Calculated properties

* RuIr3 [C2/m], Au(Ir) (site 3 of 3), 1 in 24: SevenNet-l3i5 (machine-learned potential) substitution energy E_sub 1.20 eV
* Sr2Ga3 [Cmcm], H(i)⁰, 50-atom cell: DFT-r2SCAN maximum displacement of a host atom from its unrelaxed position 0.208 Å
* TiRhAs [P31m]: DFT-r2SCAN mean density of states in a window of roughly ±0.4 eV centred on EF 0.667 states/eV per atom
* SrCrO4 [I41/a]: DFT-PBEsol calculated largest spacing between adjacent energy levels near the Fermi level 2.377 eV, calculated E_gap (HOMO-LUMO) 2.377 eV [experiment: SrCrO4 (P21/c): band gap 2.44 eV (powder, UV-visible diffuse reflectance)]
* Ba4Zn2In [R-3m], (11-20) face, 8.6 Å film: DFT-HSE06 calculated bandgap energy 0.00 eV
* SrPdRhGe2 [P4/nmm], V(Sr)⁰, 30-atom cell: DFT-PBEsol mean density of states in a window of roughly ±0.4 eV centred on EF 0.458 states/eV per atom
* Pt2Sn5, (10-11)-oriented film, about 8 Å thick: DFT-r2SCAN E_vac − EF 4.31 eV
* MoPd5 [P-62m], (10-10) face, 8.3 Å film: DFT-r2SCAN calculated bandgap energy 0.00 eV
* CaY4Pt5, (101) film, about 10 Å thick ({510} on the underlying cubic axes), with Pd for the outermost Pt: BLYP mean density of states in a window of roughly ±0.2 eV centred on EF 0.568 states/eV per atom
* Co5Ni2, (001)-oriented film, about 11 Å thick ({210} on the underlying cubic axes), with Fe for the outermost Co: DFT-PBEsol magnetic moment per atom 1.54 μ_B/atom
* InBiTe2 [R3m], (11-20) face, 6.6 Å film: DFT (LDA) CBM depth below vacuum 4.15 eV
* AgBi2O3F [P2_1/m], Ca(Ag), 1 in 4: SCAN+rVV10 (remark: doubtful: it includes the strain energy of another functional's geometry) substitution energy E_sub -4.01 eV